When Mn<sub>3</sub>Cu<sub>2</sub>Mg<sub>3</sub> (Immm) is calculated with r²SCAN, the formation energy from the elements is 0.04 eV per atom. When ordered Mg<sub>0.5</sub>Cd<sub>0.5</sub>GeP<sub>1.5</sub>As<sub>0.5</sub> (P1) is calculated with WC (remark: doubtful: it includes the strain energy of another functional's geometry), the formation energy from the elements is -0.18 eV per atom. We ran r²SCAN on FePt (Amm2) and found that its formation energy from the elements is -0.24 eV per atom. Measurements on FePt (P4/mmm) find a formation enthalpy of -45.9 kJ/mol, or -0.238 eV per atom (give or take 0.02). When U<sub>2</sub>RhIn<sub>8</sub> (P4/mmm) is calculated with r²SCAN (remark: not the ground state; doubtful: it includes the strain energy of another functional's geometry), the formation energy from the elements is -0.35 eV per atom. We ran r²SCAN on Ni<sub>5</sub>AgIn<sub>9</sub> (P31m) and found that its formation energy from the elements is -0.17 eV per atom. We ran GGA-PBEsol on Nb3ZrSi2Sn2 (P-6m2) and found that its formation energy from the elements is -0.36 eV per atom. We ran r2SCAN+SOC on TiPt<sub>3</sub>Cu<sub>2</sub> (Cmmm) and found that its formation energy from the elements is -0.60 eV per atom. We ran r²SCAN on Sc3Ir2Cd3 (P-62m) and found that its formation energy from the elements is -0.64 eV per atom. When Mo3Ru2Cu3 (R32) is calculated with r²SCAN, the formation energy from the elements is 0.25 eV per atom. We ran LDA on Sc<sub>2</sub>Pd<sub>6</sub>B (Fm-3m) (remark: doubtful: it includes the strain energy of another functional's geometry) and found that its formation energy from the elements is -0.81 eV per atom. We ran PET-OMat-S (machine-learned potential) on Ti<sub>2</sub>PtNiSi<sub>2</sub> (R3m) and found that its formation energy from the elements is -0.83 eV per atom. We ran PET-OMat-S (machine-learned potential) on MgTiHgGa (Pmmm) and found that its formation energy from the elements is -0.20 eV per atom. When MgSr<sub>2</sub>PdO<sub>5</sub> (Immm) is calculated with GGA-PBEsol, the formation energy from the elements is -1.74 eV per atom. When W2Fe6SiGe3 (I4mm) is calculated with MACE-MPA-0 (machine-learned potential), the formation energy from the elements is -0.05 eV per atom. We ran r²SCAN on MoCoSi<sub>4</sub> (R-3m) and found that its formation energy from the elements is -0.21 eV per atom. When InZrN<sub>2</sub> (Fd-3m) is calculated with LDA (remark: doubtful: it includes the strain energy of another functional's geometry), the formation energy from the elements is -1.06 eV per atom.